According to PBE+D3(BJ), Mo2S3Se [P3m1] (+3.6% uniaxial strain along [11-20]) has an average volume per atom of 18 Å³/atom. At the revTPSS level, Si2CGe [P3m1] (at 6 GPa) shows a calculated energy band gap of 0.0 eV. According to r2SCAN+rVV10, a two-dimensional structure of HgGeCl6 has a calculated energy band gap of 3.0 eV. At the PBE level, the scandium cobalt niobium oxide Sc2CoNbO6 [C2/m] shows an average volume per atom of 12 Å³/atom. As measured, Cu (fcc, Fm-3m) has a bulk modulus of 137 GPa. At the PBE level, hcp copper shows a K0 of 138 GPa. At the SevenNet-l3i5 (machine-learned potential) level, 3C-carborundum (+3% uniaxial strain along [110]) shows a lowest optical phonon frequency at Γ (imaginary shown as negative) of 664.1 cm⁻¹. According to r²SCAN, ordered Si0.5Ge0.5 [R3m] (+0.5% biaxial strain in the (11-20) plane) (remark: doubtful) has an effective mass of electrons of 0.27 m_0. At the PET-OMAD-S (machine-learned potential) level, Li2NaGa2 intermetallic [I4/mmm] (remark: without LO-TO splitting) shows a highest Γ-point phonon frequency of 356 cm⁻¹. At the PBEsol level, ScInAlN3 [P3m1] (P3m1 order with 25% unlike pairs) shows a ΔHf of -1.0 eV/atom. According to LDA, CoAu2Ag intermetallic [Pmm2] has a DOS near EF (about ±0.2 eV) of 1.149 states/eV per atom, a Fermi-surface average of vF of 2.573 10⁵ m/s, a spin polarization P close to the Fermi level of -72.70 % and a max. atomic spin moment ms of 1.764 μB. At the PBE+D3(BJ) level, the zirconium tin selenide ZrSnSe4 [P2/m] shows a ΔHf of -0.8 eV/atom. According to SevenNet-0+D3(BJ) (machine-learned potential), the scandium cadmium tin oxide Sc2Cd3SnO8 [Cm] has a ΔHf of -2.1 eV/atom. At the r2SCAN+D4 level, ordered In0.25Ga0.75Te0.25Se0.75 [P3m1] (+2% uniaxial strain along [11-20]) shows an average volume per atom of 28 Å³/atom. According to PET-MAD-S 1.6 (machine-learned potential), Cd2Ga3Al3 [P-4m2] has a G_VRH of 12.83 GPa, an E_VRH of 36.19 GPa, a C11 of 94.76 GPa, a C12 of 52.28 GPa, a C13 of 53.76 GPa and a C33 of 96.28 GPa. At the PBEsol level, the hafnium niobium aluminum carbide Hf3Nb3Al6C10 [P-3m1] shows a ΔHf of -0.5 eV/atom. According to WC, ScAg2Mg intermetallic [Fm-3m] (-3.6% biaxial strain in the (110) plane) has a DOS near EF (about ±0.2 eV) of 0.654 states/eV per atom and a Fermi-surface average of vF of 5.073 10⁵ m/s. At the SCAN level, Hf2ZrCN [R3m] (-1% biaxial strain in the (0001) plane) shows a DOS near EF (about ±0.2 eV) of 0.687 states/eV per atom, an energy difference ΔE with respect to the unstrained lattice of 3.633 meV per atom and a ⟨σ∥⟩ (tension positive) of -4.022 GPa. At the PBE+D3(BJ) level, MgIn2SiO6 [P-6m2] shows a calculated Eg (direct) of 0.730 eV. At the RPBE level, the niobium vanadium nitride Nb5VN3 [Cm] (+1.5% biaxial strain in the (001) plane) shows a DOS near EF (about ±0.2 eV) of 0.473 states/eV per atom. According to PBEsol, InNaO [P-42m] has a ΔHf of -0.7 eV/atom. At the optB86b-vdW level, ordered Ge0.5Sn0.5S1.5Se0.5 [P3m1] (remark: doubtful: it includes the strain energy of another functional's geometry) shows a ΔHf of -0.4 eV/atom. Experimentally, MgS (Fm-3m) has a static permittivity of 11 (rock salt). According to PBEsol, rock-salt MgS [Fm-3m] has an εs of 15. At the SevenNet-l3i5 (machine-learned potential) level, hafnium germanate [Cmmm] (remark: without LO-TO splitting) shows a highest Γ-point phonon frequency of 758 cm⁻¹. In the lab, CaCdSn (P-62m) shows a = 7.632, c = 4.7 Å. At the PBEsol level, CaCdSn intermetallic [P-62m] shows a ρ of 5.852 g/cm³, a ⟨dNN⟩ of 3.016 Å, a lattice parameter a of 7.576 Å, a cell parameter along the c axis of 4.644 Å and an average distance from the Sn site to its 9 nearest neighbors of 3.107 Å.